PbMnF6 [R-3m, rhombohedral] / HSE06 / calculated band gap: 4.54 eV
Cs3LuF6 [P21/c, monoclinic] / HSE06 / calculated band gap: 8.04 eV
elpasolite caesium sodium bismuth chloride / an optimally tuned hybrid with spin-orbit coupling / calculated band gap: 5.19 eV; vs experiment: optical gap = 3.42 eV (UV-vis absorption)
RaBa2Th3O9 [P-3m1, trigonal] / HSE06 / calculated band gap: 4.53 eV
ZnInSnN3 [Cm, monoclinic] / HSE06 / calculated band gap: 0.75 eV
NaTl2GaF6 [Fm-3m, cubic] / HSE06 / calculated band gap: 5.53 eV
ReO3-type molybdic oxide [Pm-3m, cubic], non-spin-polarized / r2SCAN+rVV10 / calculated band gap: 0.18 eV; vs experiment: MoO3 (Pnma): band gap = 2.9 eV (direct)
CrMoCl6 [P-31m, trigonal] / HSE06 / calculated band gap: 2.64 eV
NaLa3ZnO6 [R-3c] / r2SCANh / calculated band gap: 4.30 eV
Li3ZnInGe2 [R3m] / r2SCAN+rVV10 / calculated band gap: 0.12 eV
thallium(I) orthovanadate [I-42m, tetragonal] / HSE06 / calculated band gap: 1.78 eV
LiNdO2 [Pmmn, orthorhombic], permittivity: PBEsol / an optimally tuned hybrid with PBEsol's permittivity (remark: 4f levels left out) / calculated band gap: 4.43 eV
AuS2I [C2/m, monoclinic], start: r²SCAN / GW (G0W0 from r2SCAN) / calculated band gap: 0.97 eV
Rb2CuAgC4 [I4/mmm, tetragonal] / r2SCAN / calculated band gap: 2.33 eV
CsPS3 [Cc, monoclinic] / r2SCAN+rVV10 / calculated band gap: 2.89 eV
TaCo3B2 [P6/mmm, hexagonal] / PBE / calculated band gap: 0.00 eV